DFT results

* Si5CGe4 (Imm2, no. 44), +1% biaxial strain in the (001) plane: GFN1-xTB (tight binding) (remark: without LO-TO splitting) highest zone-center phonon frequency 599 cm-1
* tetragonal BiOBr (P4/nmm, no. 129), +0.75% uniaxial strain along [100]: optB88-vdW (remark: without LO-TO splitting) highest zone-center phonon frequency 429 cm-1
* copper indium tin antimonide Cu3In5Sn3Sb (Amm2, no. 38): PET-OMat-S (machine-learned potential) (remark: without LO-TO splitting) highest zone-center phonon frequency 163 cm-1
* AlN (Fm-3m), +2.4% shear strain between [001] and [110]: DFT (PBEsol) (remark: doubtful: differences from other cells or methods may come from unequal k-meshes, smearings or other settings; without LO-TO splitting) highest zone-center phonon frequency 468 cm-1; vs measured: AlN (F-43m): highest zone-centre phonon 646 cm⁻¹ (film, infrared spectroscopic ellipsometry)
* WSiC2 (P3m1, no. 156), +2.25% biaxial strain in the (0001) plane: DFT (PBEsol) (remark: without LO-TO splitting) highest zone-center phonon frequency 751 cm-1
* WMoS2Se2 (P-6m2), -3.6% biaxial strain in the (0001) plane, other dimensions held: rev-vdW-DF2 (remark: without LO-TO splitting) highest zone-center phonon frequency 436 cm-1
* SnSi2O6 (C222, no. 21), on the lattice of TiSi2O6: DFT (PBE) (remark: without LO-TO splitting) highest zone-center phonon frequency 1193 cm-1
* CsCl-type CoGa, on the lattice of CoAl: PET-OMat-S (machine-learned potential) (remark: without LO-TO splitting) highest zone-center phonon frequency 244 cm-1
* Ag2NiSn intermetallic (Fm-3m, no. 225): DFT-LDA (remark: without LO-TO splitting) highest zone-center phonon frequency 178 cm-1
* tungsten oxide WO3 (P4/nmm, no. 129), +3% uniaxial strain along [110], other dimensions held: PET-MAD-S 1.6 (machine-learned potential) (remark: without LO-TO splitting) highest zone-center phonon frequency 964 cm-1
* cadmium tin oxide CdSn3O4 (Pm-3m, no. 221): DFT (PBEsol) (remark: without LO-TO splitting) highest zone-center phonon frequency 178 cm-1
* WMo2Si6 (C222): PET-MAD-S 1.6 (machine-learned potential) (remark: without LO-TO splitting) highest zone-center phonon frequency 417 cm-1
* HfSiO4 (Cmmm, no. 65), +1.5% shear strain between [010] and [100]: DFT (PBEsol) (remark: without LO-TO splitting) highest zone-center phonon frequency 852 cm-1; vs measured: unstrained HfSiO4 (I41/amd): highest zone-centre phonon 1022 cm⁻¹ (powder, Raman spectroscopy)
* rock-salt TiN (Fm-3m, no. 225), +1.5% biaxial strain in the (001) plane: DFT (PBEsol) (remark: without LO-TO splitting) highest zone-center phonon frequency 550 cm-1
* Al2BN3, 2D sheet: DFT (PBEsol) (remark: without LO-TO splitting) highest zone-center phonon frequency 1148 cm-1
* tungsten hafnium silicide W2HfSi6 (C2/m, no. 12): PET-OMat-S (machine-learned potential) (remark: without LO-TO splitting) highest zone-center phonon frequency 393 cm-1
* scandium cobalt ruthenium oxide Sc2CoRuO6 (C2/m, no. 12): SevenNet-l3i5 (machine-learned potential) (remark: without LO-TO splitting) highest zone-center phonon frequency 595 cm-1
* lanthanum iridium silicide LaIr3Si2 (P6/mmm, no. 191), on the lattice of LaIr3Ge2: PET-MAD-S 1.6 (machine-learned potential) (remark: without LO-TO splitting) highest zone-center phonon frequency 328 cm-1
* CsCl-type InRh (Pm-3m, no. 221): CHGNet 0.3.0 (machine-learned potential) (remark: without LO-TO splitting) highest zone-center phonon frequency 94 cm-1
* hcp Ag, -1.5% biaxial strain in the (0001) plane: GFN1-xTB (tight binding) (remark: without LO-TO splitting) highest zone-center phonon frequency 156 cm-1
* cesium lithium indium chloride Cs2LiInCl6 (Fm-3m, no. 225): AM05 (remark: without LO-TO splitting) highest zone-center phonon frequency 267 cm-1; vs measured: Cs2LiInCl6 (R-3m): highest zone-centre phonon 321 cm⁻¹ (powder, Raman)
* hcp Ru (P63/mmc), +1% biaxial strain in the (0001) plane, other dimensions held: optB88-vdW (remark: without LO-TO splitting) highest zone-center phonon frequency 245 cm-1
* RbI3 (I4/mmm): PET-MAD-S 1.6 (machine-learned potential) (remark: without LO-TO splitting) highest zone-center phonon frequency 128 cm-1
* Ge (Cmcm, no. 63): PET-OMAD-S (machine-learned potential) (remark: without LO-TO splitting) highest zone-center phonon frequency 289 cm-1; vs measured: Ge (Fd-3m): highest zone-centre phonon 300 cm⁻¹ (at room temperature, by Raman spectroscopy, on intrinsic Ge)